{"formula": "hexagonal GeSb4Te7", "xc": "r2SCAN+rVV10", "B/G": 1.48, "compressional wave velocity [km/s]": 3.17, "speed of sound (transverse waves) [km/s]": 1.89, "mean acoustic wave velocity [km/s]": 2.09, "Debye temp. [K]": 197, "minimum phonon thermal conductivity [W/(m·K)]": 0.39, "measured": "Debye temperature 187.5 K (trigonal layered 147 phase, single crystal, calorimetric, heat capacity)"}
{"formula": "C5H8N4O4", "sg": "Cc", "xc": "r2SCAN+rVV10", "B/G": 2.85, "compressional wave velocity [km/s]": 4.30, "speed of sound (transverse waves) [km/s]": 2.10, "mean acoustic wave velocity [km/s]": 2.36, "Debye temp. [K]": 339, "minimum phonon thermal conductivity [W/(m·K)]": 1.1}
{"formula": "Yb2Sn", "sg": "P6_3/mmc", "xc": "r2SCAN", "remark": "metallic, and in good metals electrons carry most of the heat", "B/G": 1.52, "compressional wave velocity [km/s]": 3.03, "speed of sound (transverse waves) [km/s]": 1.79, "mean acoustic wave velocity [km/s]": 1.99, "Debye temp. [K]": 195, "minimum phonon thermal conductivity [W/(m·K)]": 0.40}
{"formula": "double perovskite Ca2CoTeO6", "xc": "r2SCAN+U", "B/G": 2.18, "compressional wave velocity [km/s]": 6.81, "speed of sound (transverse waves) [km/s]": 3.63, "mean acoustic wave velocity [km/s]": 4.06, "Debye temp. [K]": 531, "minimum phonon thermal conductivity [W/(m·K)]": 1.5}
{"formula": "Ca4Rh3H12", "sg": "Im-3m", "xc": "r2SCAN", "remark": "metallic, and in good metals electrons carry most of the heat", "B/G": 1.79, "compressional wave velocity [km/s]": 5.95, "speed of sound (transverse waves) [km/s]": 3.37, "mean acoustic wave velocity [km/s]": 3.75, "Debye temp. [K]": 517, "minimum phonon thermal conductivity [W/(m·K)]": 1.5}
{"formula": "TiWB3", "sg": "Cmcm", "xc": "r2SCAN", "remark": "metallic, and in good metals electrons carry most of the heat", "B/G": 1.24, "compressional wave velocity [km/s]": 8.17, "speed of sound (transverse waves) [km/s]": 5.10, "mean acoustic wave velocity [km/s]": 5.62, "Debye temp. [K]": 797, "minimum phonon thermal conductivity [W/(m·K)]": 2.3}
{"formula": "CuBe2GaTe4", "sg": "I-42m", "xc": "r2SCAN+rVV10", "B/G": 1.74, "compressional wave velocity [km/s]": 4.35, "speed of sound (transverse waves) [km/s]": 2.48, "mean acoustic wave velocity [km/s]": 2.76, "Debye temp. [K]": 282, "minimum phonon thermal conductivity [W/(m·K)]": 0.61}
{"formula": "PbSnTe2", "sg": "P4/mmm", "xc": "r2SCAN+rVV10", "B/G": 1.55, "compressional wave velocity [km/s]": 3.41, "speed of sound (transverse waves) [km/s]": 2.01, "mean acoustic wave velocity [km/s]": 2.22, "Debye temp. [K]": 206, "minimum phonon thermal conductivity [W/(m·K)]": 0.40, "measured": "Pb0.50Sn0.50Te (alloy, NaCl structure, Fm-3m): Debye temperature 181.7 K (from elastic constants, from room-temperature elastic constants)"}